{"formula": "ZrMo₂O₈ (zirconium molybdate)", "sg": "P-3m1", "case": "-1% [1-100] uniaxial strain", "xc": "HSE06+BSE", "binding energy of the lowest direct exciton [eV]": 1.238, "energy of the lowest bright exciton [eV]": 3.669, "refractive index at 589 nm with excitons": 2.097}
{"formula": "BaHfAs₂O₈", "sg": "P-3m1", "case": "lattice parameters set to BaHfP₂O₈ values", "xc": "SCAN", "remark": "doubtful: a control may not isolate what it is meant to, or may not be quite as described", "electron effective mass [m_e]": 0.49}
{"formula": "Pd₅Ag₂Cu₂Sn₃", "sg": "Imm2", "case": "+1.2% [001] uniaxial strain", "xc": "HISS", "density of states within about 0.4 eV of the Fermi level [states/eV per atom]": 0.274}
{"formula": "V₂GaC", "sg": "R-3m", "xc": "r2SCAN+SOC", "computed band gap [eV]": 0.0}
{"formula": "Ta₃FePd", "sg": "Cmme", "xc": "EAM (force field)", "remark": "without LO-TO splitting", "highest zone-center phonon [cm-1]": 206}
{"formula": "Ca2LaAgSe4", "sg": "Cmmm", "xc": "hybrid DFT (HSE06)", "formation energy [eV/atom]": -1.8}
{"formula": "Ba₃ZrSn₂O₉", "sg": "P4/mmm", "case": "external pressure of 3 GPa", "xc": "DFT (PBEsol)", "hole mass (harmonic mean over directions) [m_e]": 1.786}
{"formula": "Sr₃Ir₇Cu₂", "sg": "R-3m", "case": "external pressure of 2.5 GPa", "xc": "DFT (r2SCAN)", "lattice constant a [Å]": 5.343, "lattice constant c [Å]": 25.60, "density [g/cm³]": 13.66, "mean distance to the nearest neighbour [Å]": 2.710, "mean distance from the Ir site to its first shell of neighbours [Å]": 2.654}
{"formula": "Te2SeSO8", "sg": "Cm", "case": "+1% uniaxial strain along [010]", "xc": "G0W0+BSE", "binding energy of the lowest direct exciton [eV]": 0.471, "energy of the lowest bright exciton [eV]": 4.245, "refractive index at 589 nm with excitons": 2.232}
{"formula": "ScCsSe₂O₈", "sg": "P-3m1", "xc": "hybrid DFT (HSE06)", "remark": "doubtful: it includes the strain energy of another functional's geometry", "formation energy [eV/atom]": -1.6}
{"formula": "LuInAl2O6", "sg": "P4/mmm", "xc": "DFT (PBEsol)", "volume [Å³/atom]": 10}
{"formula": "YPb₂", "sg": "I4₁/amd", "xc": "DFT (PBEsol)", "remark": "doubtful: the cell is unstable against strain in DFT", "elastic constant C11 [GPa]": 20.72, "elastic constant C12 [GPa]": 81.55, "elastic constant C13 [GPa]": 46.83, "elastic constant C33 [GPa]": 67.54, "elastic constant C44 [GPa]": -17.75}
{"formula": "InSeCl", "sg": "Pmmn", "xc": "rev-vdW-DF2", "onset of strong absorption (10 per μm) [eV]": 2.284, "reflectance at 589 nm [%]": 28.53, "refractive index at 589 nm": 3.265, "extinction coefficient at 589 nm": 0.289, "refractive index at 193 nm": 1.812, "extinction coefficient at 193 nm": 1.653}
{"formula": "Ti₃Co₅Al₂", "sg": "P4/mmm", "xc": "LDA+SOC", "density of states within about 0.2 eV of the Fermi level [states/eV per atom]": 0.932, "largest spin moment on one atom [μB]": 0.517, "largest orbital moment on one atom, in size [μB]": 0.018}
{"formula": "HfSnPtSe₆", "sg": "R3", "case": "external pressure of 1 GPa", "xc": "PET-OMat-S+D3(BJ) (machine-learned potential)", "volume [Å³/atom]": 23}
{"formula": "Sr₃Ag₂Zn₂Sb₄", "sg": "P-3m1", "case": "sheared by +6.75% between the [1-100] and [0001] axes", "xc": "v2-sregTM", "density of states within about 0.4 eV of the Fermi level [states/eV per atom]": 0.098}
{"formula": "RbBrF₂", "sg": "R-3m", "case": "lattice parameters set to CsBrF₂ values", "xc": "hybrid DFT (HSE06)", "computed band gap [eV]": 4.7}
{"formula": "IrAsTe", "sg": "Pmn2₁", "xc": "DFT (r2SCAN)", "remark": "doubtful: the gap is so narrow that the bands may be inverted", "hole mass (harmonic mean over directions) [m_e]": 0.268}
{"formula": "NiCu₃", "sg": "Pmm2", "xc": "OFR2", "volume [Å³/atom]": 11}
{"formula": "CdSnF6", "sg": "R-3", "xc": "MS-B86bl", "formation energy [eV/atom]": -2.2}
{"formula": "GaIn₄AsSb₄", "sg": "R3m", "xc": "PET-OMat-S (machine-learned potential)", "formation energy [eV/atom]": -0.1}
{"formula": "LaPd₆Bi", "sg": "P4/mmm", "xc": "DFT (r2SCAN)", "bulk modulus [GPa]": 129}
{"formula": "Sn₂MoSe₂Te₄", "sg": "P3m1", "xc": "hybrid DFT (HSE06)", "density of states within about 0.2 eV of the Fermi level [states/eV per atom]": 0.274}
{"formula": "VGeO₄", "sg": "Cmmm", "xc": "SOGGA11", "remark": "doubtful: it includes the strain energy of another functional's geometry", "energy relative to the I41md order [meV/atom]": -14.32}
{"formula": "GaBN2", "sg": "Pmma", "xc": "DFT (LDA)", "remark": "doubtful: it includes the strain energy of another functional's geometry", "formation energy [eV/atom]": -0.9}
{"formula": "Sc₂S₃ (scandium sesquisulfide)", "sg": "Fddd", "case": "under biaxial strain of +2.4% in the (001) plane", "xc": "SevenNet-l3i5 (machine-learned potential)", "energy relative to the unstrained cell [meV/atom]": 8.060, "mean in-plane stress, positive in tension [GPa]": 2.414}
{"formula": "SnCdSSe", "sg": "P2/m", "xc": "DFT (PBEsol)", "remark": "doubtful", "extinction coefficient at 589 nm": 1.816}
{"formula": "Au₂B", "sg": "Pnnm", "case": "external pressure of 4 GPa", "xc": "BLYP", "density of states within about 0.4 eV of the Fermi level [states/eV per atom]": 0.311}
{"formula": "brownmillerite Sr₂In₂O₅", "case": "under biaxial strain of +1.6% in the (100) plane", "xc": "DFT (r2SCAN)", "lattice constant a [Å]": 15.64, "lattice constant b [Å]": 6.176, "lattice constant c [Å]": 5.940, "density [g/cm³]": 5.614, "mean distance to the nearest neighbour [Å]": 2.180, "shortest distance from In to its first shell of neighbours [Å]": 2.032, "experiment": "Sr2In2O5 (Ima2): a = 15.84, b = 6.049, c = 5.81 Å (diffraction, on the paper's own axes)"}
{"formula": "C₁₄H₁₄B₂N₂O₁₂Pt", "sg": "P-1", "xc": "rVV10", "remark": "without LO-TO splitting", "highest zone-center phonon [cm-1]": 3422}
{"formula": "Pd3S", "sg": "Cmcm", "case": "+1% biaxial strain in the (010) plane", "xc": "WC", "density of states within about 0.2 eV of the Fermi level [states/eV per atom]": 0.406}
{"formula": "RbPaF₆", "sg": "Cmme", "xc": "DFT (LDA)", "remark": "doubtful", "hole mass (harmonic mean over directions) [m_e]": 5.280}